DFT results

SevenNet-l3i5+D3(BJ) (machine-learned potential) predicts that Al$_{2}$AsGa$_{2}$P$_{3}$ [Amm2, orthorhombic] has a V/N of 20.7 Å³/atom.
DFT (PBEsol) predicts that Co$_{9}$NbTaTi [P4mm, tetragonal] (+3% (110) biaxial strain) has a V/N of 11.8 Å³/atom.
GFN1-xTB (tight binding) predicts that Cu [I4/mmm] has a V/N of 14.1 Å³/atom. Experiment gives Cu (Fm-3m) a volume of 11.60 Å³/atom (diffraction).
PET-OMat-S+D3(BJ) (machine-learned potential) predicts that SSe$_{2}$Zn$_{3}$ [P3m1, trigonal] (under uniaxial strain of +0.5% in the [1$\bar{1}$00] direction) has a V/N of 21.6 Å³/atom.
PET-MAD-S 1.6 (machine-learned potential) predicts that Ga2AlSbAs2 [Cm] has a V/N of 24.8 Å³/atom.
DFT (PBEsol) predicts that rock salt PbTe [Fm$\bar{3}$m, cubic] has a V/N of 33.2 Å³/atom. When it is measured, the volume is 29.18 Å³/atom (diffraction).
DFT-LDA gives GaO$_{3}$Sc [Cm, monoclinic] a V/N of 10.9 Å³/atom.
PET-OMAD-S (machine-learned potential) predicts that O$_{4}$TiZr [I$\bar{4}$m2, tetragonal] (+0.8% (001) biaxial strain) has a V/N of 12.8 Å³/atom.
PET-OMAD-S (machine-learned potential) predicts that CHfN$_{4}$Zr$_{4}$ [R$\bar{3}$m, rhombohedral] (under uniaxial strain of +4.5% in the [0001] direction) has a V/N of 12.1 Å³/atom.
DFT (PBEsol) predicts that GeMg$_{4}$O$_{8}$Si [P3m1, trigonal] (under uniaxial strain of -0.8% in the [0001] direction) has a V/N of 10.7 Å³/atom.
DFT (PBE) predicts that MnPTa [P4/nmm, tetragonal] has a V/N of 13.4 Å³/atom.
MACE-MPA-0+D3(BJ) (machine-learned potential) gives BaO$_{9}$Sr$_{2}$Ti$_{3}$ [P4/mmm, tetragonal] a V/N of 12.3 Å³/atom.
DFT (PBEsol) gives cubic O$_{3}$PbTi a V/N of 12.1 Å³/atom. Experiment gives O3PbTi (P4mm) a volume of 12.66 Å³/atom (90 K, diffraction).
DFT (PBEsol) gives HfIr$_{2}$Si$_{4}$Ti [Pm, monoclinic] (P = 1.5 GPa) a V/N of 14.4 Å³/atom.
GFN1-xTB (tight binding) gives CGe [R$\bar{3}$m, rhombohedral] a V/N of 12.9 Å³/atom.
MACE-MPA-0 (machine-learned potential) gives Pd2Ni2SiGe3 [Pm] a V/N of 14.6 Å³/atom.